First-principles data

At the LAK level, monoclinic MgZnV2F10 [C2, #5] shows a magnetic moment of 0.29 μB per atom.

At the r²SCAN level, α-silicon nitride shows a mean electronic relative permittivity of 4.028. Experimentally, Si3N4 (amorphous) has an electronic permittivity of 4.2.

At the SevenNet-0 (machine-learned potential) level, tetragonal Fe5Pt3Ni2 [P4/mmm, #123] (-4.5% biaxial strain in the (100) plane) shows an energy relative to the unstrained cell of 42.57 meV/atom and a mean in-plane stress, positive in tension of -11.90 GPa.

According to PBE+U, orthorhombic Ba2Mn2O5 [Ima2, #46] has a lattice constant a of 16.73 Å, a lattice constant b of 5.778 Å and a lattice constant c of 5.777 Å.

According to PBE, Nb3MoSe8 [Pmm2] (remark: doubtful: the k-mesh, or the interpolation on it, may be too coarse) has a density of states within about 0.4 eV of the Fermi level of 0.626 states/eV per atom.

At the PBE level, orthorhombic CoFe2 [Fmmm, #69] (-3% biaxial strain in the (001) plane, other dimensions held) shows a mean distance to the nearest neighbour of 2.395 Å, a shortest distance from Fe to its first shell of neighbours of 2.395 Å and a longest distance from Fe to its first shell of neighbours of 2.453 Å.

According to PBE, orthorhombic Ca2HfSnO6 [Amm2, #38] has a volume of 13.9 Å³ per atom.

According to PET-OMAD-S (machine-learned potential), orthorhombic ZrTi2Zn2Sn2 [Fmmm, #69] (-3% biaxial strain in the (010) plane) has a volume of 17.1 Å³ per atom.

According to rSCAN, hexagonal VMo2CrN4 [P-6m2, #187] has a density of states within about 0.2 eV of the Fermi level of 0.445 states/eV per atom.

At the PW91 level, Li2TaOsO6 [R3] (remark: doubtful: it includes the strain energy of another functional's geometry) shows a formation energy of -2.03 eV per atom.

At the PBE+U level, monoclinic CuCrO3 [Cc, #9] shows a lattice constant a of 9.983 Å, a lattice constant b of 5.255 Å, a lattice constant c of 9.624 Å and a β of the conventional cell of 120.9 °.

According to GLLB-SC, an isolated sheet of molybdenum disulphide (+3% uniaxial strain along a shortest lattice vector, other dimensions held) (remark: doubtful: the k-points may have missed a band edge, or a crossing of bands) has a computed smallest direct gap of 2.205 eV.

At the LDA level, monoclinic Ni3Al4 [C2/m, #12] (+0.5% uniaxial strain along [010]) shows a volume of 13.5 Å³ per atom.

At the PBEsol level, VFe2Al [Fm-3m] (-4.5% uniaxial strain along [001], other dimensions held) (remark: without LO-TO splitting) shows a highest zone-center phonon of 436 cm⁻¹.

According to LDA, MnCo2 [P-3m1] (at 2.5 GPa) has a lattice constant a of 2.387 Å, a lattice constant c of 5.867 Å, a density of 9.909 g/cm³, a mean distance to the nearest neighbour of 2.375 Å, a shortest distance from Mn to its first shell of neighbours of 2.375 Å and a longest distance from Mn to its first shell of neighbours of 2.387 Å.

At the PBEsol level, rhombohedral ordered Ge1.5Si1.5N4 [R3, #146] shows an electron effective mass of 0.35 electron masses.

At the PBEsol level, trigonal Co3Cu4Al [P3m1, #156] shows a lattice constant a of 2.534 Å, a lattice constant c of 16.40 Å, a density of 8.337 g/cm³ and a mean distance to the nearest neighbour of 2.484 Å.

According to PBE+D3(BJ), hexagonal MoSSe [P63mc, #186] (+0.8% uniaxial strain along [1-100]) (remark: without LO-TO splitting) has a highest zone-center phonon of 436 cm⁻¹. When MoSSe (P3m1) is measured, the highest zone-centre phonon is 442 cm⁻¹ (film, 1 layer, 10 K, Raman).

At the HSE06 level, SrO2 [Cmmm] (at 4 GPa) shows a computed band gap of 4.46 eV.

At the MACE-MPA-0 (machine-learned potential) level, monoclinic ordered Sn0.5Si0.5Se2 [C2, #5] (-0.5% biaxial strain in the (001) plane) shows an energy relative to the unstrained cell of 0.187 meV/atom and a mean in-plane stress, positive in tension of -0.183 GPa.

At the PBE+D4 level, wurtzite copper iodide [P63mc, #186] shows a bulk modulus of 44 GPa. Measurements on CuI (F-43m) find a bulk modulus of 36.6 GPa (powder, high-pressure neutron diffraction).

At the PBEsol level, triclinic Mg3Cd2ZnSe6 [P1, #1] (P1 order with 60% unlike pairs) shows a density of 4.429 g/cm³, a mean distance to the nearest neighbour of 2.532 Å, a lattice constant a of 8.027 Å, a lattice constant b of 8.422 Å and a lattice constant c of 10.82 Å.

According to LDA, Mg2HgPAs [P3m1] has an elastic constant C44 of 27.88 GPa.

At the MACE-MPA-0 (machine-learned potential) level, Ta2NbP3 [Pmc21] shows a shear modulus (Hill average) of 49.79 GPa, a Young's modulus (Hill average) of 134.1 GPa, a Poisson's ratio (Hill average) of 0.347, a longitudinal speed of sound in a polycrystal of 4.731 km/s, a transverse speed of sound in a polycrystal of 2.292 km/s and an elastic Debye temperature of 304.4 K.

According to r²SCAN, epsilon-iron monosilicide [P213, #198] (-2% biaxial strain in the (111) plane) has a computed band gap of 0.29 eV. In the lab, unstrained FeSi (P213) shows a band gap of 0.06 eV (electrical transport).

At the PBEsol level, A15 Nb3Pt (-2% uniaxial strain along [110]) shows a density of 11.75 g/cm³, a mean distance to the nearest neighbour of 2.624 Å, a shortest distance from Nb to its first shell of neighbours of 2.550 Å, a longest distance from Nb to its first shell of neighbours of 3.170 Å and a mean transverse strain of 0.701 %. Experimentally, unstrained Nb3Pt (Pm-3n) has a density of 11.5 g/cm³.

At the WC level, monoclinic HfSi3O8 [C2, #5] (+1.6% uniaxial strain along [001]) (remark: doubtful) shows a hole mass (harmonic mean over directions) of 1.971 m_e.

At the r2SCAN+D4 level, rhombohedral magnesium selenide [R3m, #160] (remark: without LO-TO splitting) shows a highest zone-center phonon of 335 cm⁻¹.

At the SevenNet-l3i5+D3(BJ) (machine-learned potential) level, rhombohedral ordered CdS0.5Se0.5 [R3m, #160] (remark: without LO-TO splitting) shows a highest zone-center phonon of 257 cm⁻¹.

At the WC level, V2MoRu [Fm-3m] (at 4.5 GPa) shows a density of states within about 0.2 eV of the Fermi level of 0.533 states/eV per atom.

At the PET-MAD-S 1.6+D3(BJ) (machine-learned potential) level, monoclinic ordered WS1.75Te0.25 [Cm, #8] (+0.8% uniaxial strain along [100]) shows a volume of 19.1 Å³ per atom.

According to HSE06@PBE, Mo4S5Se3 [Cm] has a computed smallest direct gap of 1.787 eV.